Ni2PdPt (I-4m2)
functional: EAM (force field)
compression modulus: 203 GPa

cadmoselite (CdSe)
functional: r2SCAN
compression modulus: 52 GPa
measured: bulk modulus = 53 GPa (wurtzite)